* NbN (I41md): PET-MAD-S 1.6 (machine-learned potential) c44 194.8 GPa, polycrystalline Poisson's ratio ν (Hill average) 0.211, longitudinal wave velocity of the polycrystalline aggregate 8.461 km/s, aggregate shear-wave velocity VS 5.121 km/s, θD from elastic constants 759.8 K; vs experimental value: NbN (hexagonal epsilon-NbN, P63/mmc): Poisson's ratio 0.272 (ceramic, 300 K, ultrasonic interferometry), longitudinal speed of sound 8.77 km/s (ceramic, 300 K, ultrasonic interferometry), transverse speed of sound 4.91 km/s (ceramic, 300 K, ultrasonic interferometry); NbN (phase not stated): Debye temperature 309 K
* GaAs (P63/mmc), on the lattice of AlAs: PET-OMat-S (machine-learned potential) (remark: without LO-TO splitting) ω_max(Γ) 193 1/cm; vs experimental value: unstrained GaAs (F-43m): highest zone-centre phonon 268.2 cm⁻¹ (far-infrared ellipsometry)
* monoclinic CdInS2Cl (P2/m): PBE CBM effective mass 0.20 m₀
* hexagonal Gd2CoSi3 (P6/mmm): PBE+U ΔHf -0.74 eV per atom
* monoclinic Hg2ZnSe3 (C2): PBE+D3 CBM effective mass 0.45 m₀
* trigonal W3VS7Se (P3m1), -2.4% biaxial strain in the (0001) plane: LDA magnetic moment 0.00 μB/atom
* monoclinic Hf8C3N3 (C2/m), C2/m order with 33% unlike pairs: SevenNet-0 (machine-learned potential) ΔHf -1.21 eV per atom
* monoclinic ordered PbSe0.6Te0.4 (C2/m): r2SCAN distance from tellurium to the closest atom in its first coordination shell 3.238 Å, distance from tellurium to the furthest atom in its first coordination sphere 3.243 Å
* trigonal Au3Ag2Cu2In2 (P3m1): PBEsol unit-cell parameter a 4.523 Å, c lattice constant 8.436 Å, calculated density 12.92 g/cm³, average nearest-neighbor distance ⟨dNN⟩ 2.701 Å
* trigonal ordered Cd0.875Zn0.125Se (P3m1): HSE06@PBE calculated smallest valence-to-conduction band gap at the same k-point 1.456 eV
* monoclinic PdNiSi2 (P2_1/m), +1% biaxial strain in the (001) plane, other dimensions held: PBEsol average nearest-neighbor distance ⟨dNN⟩ 2.339 Å, distance from palladium to the closest atom in its first coordination shell 2.441 Å, distance from palladium to the furthest atom in its first coordination sphere 2.849 Å
* Co3PtSi8 (Pmmm): r2SCAN (remark: doubtful: it includes the strain energy of another functional's geometry) ΔHf -0.41 eV per atom